## rhombohedral ordered ZnSe₀.₅Te₀.₅ [#160], (112̄0) slab, slab thickness = 6.2 Å
HSE results
electron affinity: 3.39 eV

## tetragonal O₆PbSi₂Sr [#123]
GGA-PBE results
remark: doubtful: it includes the strain energy of another functional's geometry
energy of formation: -2.27 eV per atom

## chlorargyrite (silver chloride), (001) slab, slab thickness = 8.4 Å
r²SCAN results
ionization potential: 5.78 eV
experiment: AgCl (Fm-3m): ionisation energy = 6 eV (photoemission threshold)

## β-gallium selenide [#194], sheet, 2-layer slab
revPBE+D3 results
ionization potential: 5.33 eV
experiment: GaSe (P-6m2): ionisation energy = 5.4 eV (ultraviolet photoemission in ultrahigh vacuum)

## cubic Ga₂LiRu [#225], Zn incorporated on the Li sublattice, sublattice concentration 1/8
GGA-PBE results
substitution energy: 1.15 eV

## rhombohedral NiPd [#166]
GGA-PBEsol results
remark: doubtful: the k-mesh, or the interpolation on it, may be too coarse
net moment: 0.51 μB per atom

## orthorhombic AgCl₃Li₂ [#71], (010) slab, slab thickness = 10.5 Å
GGA-PBE results
ionization potential: 5.63 eV

## tetragonal FeMn [#123], (101) slab, slab thickness = 15.8 Å
GGA-PBEsol results
remark: doubtful
work function: 5.18 eV

## tetragonal MoO₁₂Re₃ [#123], neutral O vacancy (site 1 of 4), 32-atom host supercell
r²SCAN results
density of states within about 0.4 eV of the Fermi level: 0.274 states/eV per atom

## PtAuSn3Ge5 [P1]
GGA-PBEsol results
energy of formation: -0.10 eV per atom

## monoclinic CN₅Ti₆ [#12]
PET-MAD-S 1.6 (machine-learned potential) results
energy of formation: -1.86 eV per atom

## tetragonal Al₅Ta₃ [#123], Zn incorporated on the Al sublattice (next to 8 Al and 4 Ta), sublattice concentration 1/20
GGA-PBEsol results
substitution energy: 0.04 eV

## orthorhombic CoNiPt [#44], (010) slab, slab thickness = 3.6 Å
GGA-PBE results
mean distance to the nearest neighbour: 2.457 Å
distance between the film's outermost nuclei: 1.791 Å
shortest distance between two atoms: 2.419 Å

## monoclinic Al₂Ga₃In₃N₈ [#8], neutral Ga vacancy (site 2 of 3), 32-atom host supercell
r2SCAN+D3(BJ)-ATM results
net spin moment of the cell: 3 μB
largest spin moment on one atom: 0.564 μB

## Al2AsSb [Cm], (010) surface, 5.3 Å film
PET-OMat-S (machine-learned potential) results
surface energy: 0.19 J/m²

## rhombohedral AlGaInO₆Sc [#146]
MACE-MPA-0 (machine-learned potential) results
elastic constant C44: 81.06 GPa
highest zone-centre vibration of the computed cell: 645.6 cm⁻¹
energy of mixing from ScInGa2O6 and ScInAl2O6 in the R3 structure: 0.881 meV/atom
Poisson's ratio (Hill average): 0.303
longitudinal speed of sound in a polycrystal: 7.391 km/s
transverse speed of sound in a polycrystal: 3.931 km/s

## orthorhombic B₂C₁₄CsRb [#44]
GGA-PBEsol results
hole mass (harmonic mean over directions): 0.098 m_e
energy of mixing from CsBC7 and RbBC7 in the Amm2 structure: 0.586 meV/atom

## monoclinic Al₉NbTi₂ [#12], Ga incorporated on the Al sublattice (site 1 of 4), sublattice concentration 1/18
r²SCAN results
lattice constant a: 13.80 Å
lattice constant b: 5.401 Å
lattice constant c: 5.074 Å
mean distance from the doped site to its 12 nearest neighbours: 2.817 Å
change in volume per atom: -0.014 %

## WSiC2 [P63mc]
PET-MAD-S 1.6 (machine-learned potential) results
bulk modulus: 240 GPa

## monoclinic NiPdTe₄ [#12], (010) slab, slab thickness = 8.0 Å
SevenNet-l3i5 (machine-learned potential) results
surface energy: 0.43 J/m²

## In3As2Sb [I-4m2], (100) surface, 6.6 Å film
r²SCAN results
surface energy: 0.54 J/m²

## alpha-AlHO₂, (110) slab, slab thickness = 6.9 Å
GGA-PBE results
ionization potential: 5.94 eV

## Ag4BrCl3 [Pm-3m]
GGA-PBEsol results
remark: doubtful: it includes the strain energy of another functional's geometry
energy of mixing from AgBr and AgCl in the Fm-3m structure: 4.582 meV/atom

## cubic hafnia
GGA-PBE results
volume: 10.9 Å³ per atom
experiment: volume = 11.15 Å³/atom (diffraction)